LuIn3 (Pm-3m): theory against experiment

### Resistivity at 300 K
| source | value | notes |
|---|---|---|
| PBEsol | 11.53 μΩ cm | calculated |
| r²SCAN | 12.09 μΩ cm | calculated |
| lab | 13.6 μΩ cm | AuCu3 type, single crystal, 300 K, four-probe dc |

### Band gap
| source | value | notes |
|---|---|---|
| r2SCAN+SOC | 0.00 eV | calculated |
| rSCAN | 0.00 eV | calculated |
| PW91 | 0.00 eV | calculated |
| r2SCAN+D3(BJ) | 0.00 eV | calculated |
| PBE+SOC | 0.00 eV | calculated |
| revPBE | 0.00 eV | calculated |
| r²SCAN | 0.00 eV | calculated |
| r2SCAN+rVV10 | 0.00 eV | calculated |
| TASK | 0.00 eV | calculated |
| PBE | 0.00 eV | calculated |
| vdW-DF-cx | 0.00 eV | calculated |
| HSE06 | 0.00 eV | calculated |
| PBEsol | 0.00 eV | calculated |
| LDA | 0.00 eV | calculated |
| lab | 0 eV | AuCu3 type, a metal, no gap |

### Volume
| source | value | notes |
|---|---|---|
| SevenNet-l3i5 (machine-learned potential) | 24.48 Å³/atom | calculated |
| PBE+D3 | 23.88 Å³/atom | calculated |
| optB86b-vdW | 23.74 Å³/atom | calculated |
| PBE | 24.53 Å³/atom | calculated |
| PET-OMat-S (machine-learned potential) | 24.75 Å³/atom | calculated |
| LDA+U | 22.29 Å³/atom | calculated |
| r²SCAN | 23.73 Å³/atom | calculated |
| r2SCAN+SOC | 23.66 Å³/atom | calculated |
| LDA | 22.09 Å³/atom | calculated |
| PET-MAD-S 1.6 (machine-learned potential) | 23.45 Å³/atom | calculated |
| PBEsol | 23.15 Å³/atom | calculated |
| WC | 23.26 Å³/atom | calculated |
| MS2 | 23.19 Å³/atom | calculated |
| CHGNet 0.3.0 (machine-learned potential) | 24.47 Å³/atom | calculated |
| lab | 23.59 Å³/atom | diffraction |